Within DFT (PBEsol), lithium niobate (space group No. 12) is found to have a formation energy from the elements of -2.6 eV/atom. Measurements on LiNbO3 (rhombohedral, R3c) find a formation enthalpy of -1342 kJ/mol (powder, 298 K, oxide melt solution calorimetry with thermochemical cycle).
Within DFT-LDA, Tl2MgZnH6 (thallium magnesium zinc hydride) (space group No. 225) (+2.4% biaxial (110) strain at constant perpendicular cell length) is found to have an effective mass of electrons of 0.26 m_e.